LaNbO4 (space group I41/a); DFT-HSE06; calculated min. direct gap 5.85 eV [experimental value: LaNbO4 (monoclinic fergusonite, C2/c): band gap 4.35 eV (powder, UV-vis diffuse reflectance)]